- Sr₃Co₂TiO₉ (space group C2, no. 5): hybrid DFT (HSE06) sizes of the largest moments within atomic spheres (Co) 2.46 μB, sizes of the largest moments within atomic spheres (O) 0.17 μB
- CoOCl₂ (space group Immm, no. 71): hybrid DFT (HSE06) sizes of the largest moments within atomic spheres (Co) 2.32 μB, sizes of the largest moments within atomic spheres (O) 0.57 μB, sizes of the largest moments within atomic spheres (Cl) 0.21 μB
- 4H-barium manganite (space group P6₃/mmc, no. 194): hybrid DFT (HSE06) sizes of the largest moments within atomic spheres (Mn) 2.60 μB [experimental value: BaMnO3 (P63cm): ordered moment = 1.31 μB (for Mn, at 1.7 K, by neutron diffraction, on a powder)]
- La₂NbO₅ (space group Pnma, no. 62): hybrid DFT (HSE06) sizes of the largest moments within atomic spheres (Nb) 0.31 μB
- Sr₄ScTi₃O₁₂ (space group Im-3m, no. 229): hybrid DFT (HSE06) sizes of the largest moments within atomic spheres (O) 0.11 μB
- Ag₃OF₂ (space group C2/m, no. 12): hybrid DFT (HSE06) sizes of the largest moments within atomic spheres (Ag) 0.42 μB, sizes of the largest moments within atomic spheres (O) 0.39 μB
- ZnMnO3 (space group C2/m): hybrid DFT (HSE06) sizes of the largest moments within atomic spheres (Mn) 2.66 μB
- Ba₃Mn₂IrO₉ (space group R-3m, no. 166): hybrid DFT (HSE06) sizes of the largest moments within atomic spheres (Mn) 2.67 μB, sizes of the largest moments within atomic spheres (Ir) 0.49 μB, sizes of the largest moments within atomic spheres (O) 0.10 μB
- MnIF (space group P2₁/c, no. 14): hybrid DFT (HSE06) sizes of the largest moments within atomic spheres (Mn) 4.23 μB
- Fr2AgF4 (space group Cmce): hybrid DFT (HSE06) sizes of the largest moments within atomic spheres (Ag) 0.60 μB, sizes of the largest moments within atomic spheres (F) 0.10 μB
- Na₃ZnF₆ (space group P2₁/c, no. 14): hybrid DFT (HSE06) sizes of the largest moments within atomic spheres (Zn) 0.32 μB, sizes of the largest moments within atomic spheres (F) 0.20 μB
- Sr2NiUO6 (space group P21/c): hybrid DFT (HSE06) sizes of the largest moments within atomic spheres (Ni) 1.71 μB
- BaAg(SO₄)₂ (space group P-1, no. 2): hybrid DFT (HSE06) sizes of the largest moments within atomic spheres (Ag) 0.58 μB
- Ac₂FeSnO₆ (space group P2₁/c, no. 14): hybrid DFT (HSE06) sizes of the largest moments within atomic spheres (Fe) 3.44 μB
- Cs₂PaSe₃ (space group Cmcm, no. 63): hybrid DFT (HSE06) sizes of the largest moments within atomic spheres (Pa) 0.83 μB
- MnH₂Cl₆ (space group C2/c, no. 15): hybrid DFT (HSE06) sizes of the largest moments within atomic spheres (Mn) 3.05 μB